KFeO3 (Pm-3m), on the lattice of KOsO3 | r²SCAN (remark: doubtful) | C12 42.48 GPa | Poisson's ratio (Hill) 0.168
NiAuSb4 (No. 123) | PET-OMat-S (machine-learned potential) (remark: without LO-TO splitting) | ω_max(Γ) 128 cm^-1
C6H10Cl4N4Pt (P-1), at 1.5 GPa | HSE06+D3 | a-axis length 6.871 Å | length of lattice vector b 6.891 Å | cell length c 7.116 Å | ρ 2.715 g/cm3 | nearest-neighbor distance averaged over all atoms 1.270 Å [expt.: C6H10Cl4N4Pt (P-1): a = 7.022 Å (293 K, powder X-ray diffraction, on the paper's own axes)]
Sc3Tl (No. 221) | MACE-MPA-0 (machine-learned potential) | polycrystalline longitudinal sound velocity 4.384 km s⁻¹ | transverse sound velocity vt of the polycrystalline aggregate 2.625 km s⁻¹ | Debye temperature from elastic constants 301.2 K
TiNb2 (No. 63), under biaxial strain of +2% in the (100) plane | r²SCAN | a-axis length 3.266 Å | length of lattice vector b 13.36 Å | cell length c 4.937 Å | ρ 7.207 g/cm3 | nearest-neighbor distance averaged over all atoms 2.719 Å | shortest Ti nearest-neighbour distance 2.780 Å
Hf3NbCN2 (No. 44), -0.5% uniaxial deformation along [001] | r²SCAN | a-axis length 4.440 Å | length of lattice vector b 4.558 Å | cell length c 9.058 Å | ρ 12.11 g/cm3 | nearest-neighbor distance averaged over all atoms 2.197 Å | shortest C nearest-neighbour distance 2.224 Å
RuCu5 (No. 123) | GGA-PBEsol | mean density of states in a window of roughly ±0.2 eV centred on EF 0.619 states/eV per atom | G_VRH 64.48 GPa | isotropic Young's modulus in the Voigt–Reuss–Hill (VRH) scheme 173.9 GPa | C11 273.7 GPa | C12 155.0 GPa | C13 162.4 GPa
LiZrPdGa (No. 215) | WC | mean density of states in a window of roughly ±0.4 eV centred on EF 0.289 states/eV per atom
CuTi (No. 221), in the unit cell of CuHf | r²SCAN | Debye temperature from elastic constants 308.2 K [expt.: unstrained Cu0.5Ti0.5 (alloy, amorphous): Debye temperature = 326 K (calorimetric, melt-spun ribbon, from low-temperature T^3 term, pulse calorimetry)]
Au3Ga (No. 71) | GGA-PBEsol | optical reflectivity at a wavelength of 589 nm 70.54 % | 589 nm refractive index 2.162 | extinction coefficient k at 589 nm 4.400 | 193 nm refractive index 1.306 | extinction coefficient k at 193 nm 1.851
TiV5Cr2 (I4/mmm) | GGA-PBEsol | mean density of states in a window of roughly ±0.2 eV centred on EF 1.540 states/eV per atom | G_VRH 37.32 GPa | isotropic Young's modulus in the Voigt–Reuss–Hill (VRH) scheme 105.4 GPa | C11 300.3 GPa | C12 151.2 GPa | C13 149.0 GPa
CoSn4 (No. 125), under biaxial strain of +0.5% in the (001) plane | GGA-PBEsol (remark: doubtful) | mean density of states in a window of roughly ±0.2 eV centred on EF 0.424 states/eV per atom | strain energy per atom 0.652 meV atom⁻¹
Co7Ni5 (Pmm2), +1% uniaxial strain along [001] | HSE (remark: doubtful: the cell isn't fully relaxed) | mean density of states in a window of roughly ±0.4 eV centred on EF 0.316 states/eV per atom | spin polarization ratio near the Fermi energy -29.46 % | highest spin moment of any atom 2.261 Bohr magnetons | strain energy per atom -23.15 meV atom⁻¹ | uniaxial stress (+ tensile, − compressive) -0.554 GPa
karrooite (MgTi2O5) (Cmcm), +1.6% biaxial strain in the (010) plane | HSE | calculated E_gap 4.38 eV [expt.: unstrained MgTi2O5 (Cmcm): band gap = 3.6 eV (298 K)]
γ-Si3N4 (Fd-3m), +1.6% uniaxial strain along [110] | HSE | average volume per atom 8.3 A^3/atom [expt.: unstrained Si3N4 (P63/m): volume = 10.39 Å³/atom (150 K, diffraction)]
C11b NbSi2 | r²SCAN | average volume per atom 14.7 A^3/atom [expt.: NbSi2 (P6222): volume = 14.60 Å³/atom (diffraction)]
PdPt6Au2In3 (No. 156) | GGA-PBEsol | average volume per atom 16.5 A^3/atom
NbSiC2 (No. 160) | rev-vdW-DF2 | average volume per atom 12.7 A^3/atom
TiTa2Nb4 (No. 12), in the unit cell of TiTa2W4 | GGA-PBEsol | mean density of states in a window of roughly ±0.2 eV centred on EF 1.446 states/eV per atom
YScTl2Se4 (P2/m) | r²SCAN | average volume per atom 27.7 A^3/atom
Ag2CoSnS4 (I-4) | HSE | calculated E_gap 2.04 eV
MgZrF6 (No. 123), under biaxial strain of +0.8% in the (001) plane | GGA-PBEsol | strain energy per atom 1.138 meV atom⁻¹ | half-trace of the in-plane stress tensor (compression negative) 1.920 GPa
Ti2Fe2Rh2InAl (P-4m2) | GGA-PBEsol | average volume per atom 13.6 A^3/atom
LaSr3Pd (No. 107) | HSE03 | calculated E_gap 0.00 eV